According to HSE06@PBE, GaAlO3 (R3c) (-2% uniaxial strain along [0001]) has a calculated lowest direct bandgap of 5.380 eV. In the lab, GaAlO3 (alloy, R-3c) shows a band gap of 6.45 eV (film, XPS energy-loss onset).
At the revPBE level, Ge₂N₂O (#36) (biaxial ε_∥ = +1%, (100) plane) shows a calculated lowest direct bandgap of 2.699 eV.
According to GLLB-SC, ST12 Ge has a calculated lowest direct bandgap of 0.487 eV.
At the HSE06@PBE level, W2SSeTe2 (P3m1) shows a calculated lowest direct bandgap of 1.497 eV.
According to PBEsol+D3(BJ), B1 AlN has a calculated lowest direct bandgap of 5.381 eV. Experiment gives AlN (F-43m) a smallest direct gap of 5.93 eV (film, spectroscopic ellipsometry).
According to HSE06, SrPbTi2O6 (P4/mmm) has a calculated lowest direct bandgap of 3.414 eV.
According to SCAN, GeTi₃O₈ (#115) (in the HfTi₃O₈ lattice) has a calculated lowest direct bandgap of 2.586 eV.
According to SCAN, ordered Hf₀.₇₅Zr₀.₂₅O₂ (#121) (+2% [001] uniaxial strain) has a calculated lowest direct bandgap of 5.076 eV.